{"formula": "Zr2CB", "sg": "P4mm", "xc": "HSE06 hybrid DFT", "calculated electronic band gap [eV]": 0.00}
{"formula": "Mo-Ru-Co compound MoRu4Co", "sg": "R3", "xc": "vdW-DF2", "calculated electronic band gap [eV]": 0.00}
{"formula": "La-Y-Mg compound La2YMg", "sg": "Pmmm", "xc": "HSE06 hybrid DFT", "calculated electronic band gap [eV]": 0.00}
{"formula": "ZrMoS4 (zirconium molybdenum sulfide)", "sg": "Pmmn", "case": "+1.2% [100] uniaxial strain", "xc": "DFT-LDA", "calculated electronic band gap [eV]": 0.00}
{"formula": "CaMgS2 (calcium magnesium sulfide)", "sg": "P4/mmm", "xc": "HSE06 hybrid DFT", "calculated electronic band gap [eV]": 3.15}
{"formula": "ordered HfSn0.5Si0.5O4", "sg": "Cmm2", "xc": "HSE06 hybrid DFT", "calculated electronic band gap [eV]": 4.76}
{"formula": "Be-Au compound BeAu2", "sg": "I4/mmm", "xc": "r2SCAN meta-GGA", "calculated electronic band gap [eV]": 0.00}
{"formula": "MoSeTe", "sg": "R3m", "xc": "rev-vdW-DF2", "calculated electronic band gap [eV]": 0.68}
{"formula": "ordered Ge0.75Si0.25", "sg": "P-4m2", "case": "+1.5% [001] uniaxial strain", "xc": "AM05", "calculated electronic band gap [eV]": 0.17}
{"formula": "LiLuSTe", "sg": "P3m1", "xc": "rSCAN", "calculated electronic band gap [eV]": 2.04}
{"formula": "Sb2S2Te", "sg": "C2/m", "xc": "HSE06+D3(BJ)", "calculated electronic band gap [eV]": 1.11}
{"formula": "Mo-Cu compound Mo7Cu", "sg": "P4/mmm", "xc": "mBEEF", "calculated electronic band gap [eV]": 0.00}
{"formula": "Ta-Hf-W-Mo compound TaHfWMo", "sg": "F-43m", "case": "constrained to the TaNbWMo lattice", "xc": "mBEEF", "calculated electronic band gap [eV]": 0.00}
{"formula": "MnHfO3 (manganese hafnium oxide)", "sg": "R-3", "xc": "GGA-PBEsol", "calculated electronic band gap [eV]": 2.11}
{"formula": "Ca-In-Ga compound CaIn2Ga2", "sg": "P-3m1", "xc": "HSE06 hybrid DFT", "calculated electronic band gap [eV]": 0.00}
{"formula": "antimony(III) sulfide (Sb2S3)", "sg": "P21/c", "case": "under biaxial strain of +1.6% in the (010) plane, other dimensions fixed", "xc": "HISS+SOC", "calculated electronic band gap [eV]": 2.63, "experimental value": "unstrained Sb2S3 (orthorhombic): band gap 1.7 eV (0 K, approximate)"}
{"formula": "Ga5NP4", "sg": "R3m", "xc": "HSE06 hybrid DFT", "calculated electronic band gap [eV]": 0.31}
{"formula": "Li2LuBiTe4 (lithium lutetium bismuth telluride)", "sg": "P2/m", "xc": "r2SCAN meta-GGA", "calculated electronic band gap [eV]": 1.62}
{"formula": "ordered BeCdSe1.5S0.5", "sg": "Cm", "xc": "DD-r²SCANH", "calculated electronic band gap [eV]": 2.94}
{"formula": "GaSF", "sg": "R3m", "case": "at a pressure of 2 GPa", "xc": "HSE06+D3", "calculated electronic band gap [eV]": 4.71}
{"formula": "Ta-Nb-Ru-Cu compound TaNbRuCu", "sg": "P2/m", "xc": "BEEF-vdW", "calculated electronic band gap [eV]": 0.00}
{"formula": "La3O4Br", "sg": "P4/mmm", "xc": "r2SCAN meta-GGA", "calculated electronic band gap [eV]": 3.31}
{"formula": "GaTaO4", "sg": "Cmmm", "case": "+2% uniaxial strain along [100]", "xc": "GW (G₀W₀@PBE)", "calculated electronic band gap [eV]": 3.36, "experimental value": "unstrained GaTaO4 (P2/c): band gap 4.61 eV (powder, diffuse reflectance)"}
{"formula": "NbTe2Br2", "sg": "P-1", "case": "biaxially strained by +1.5% in the (001) plane", "xc": "HSE06+D3(BJ)", "calculated electronic band gap [eV]": 1.14}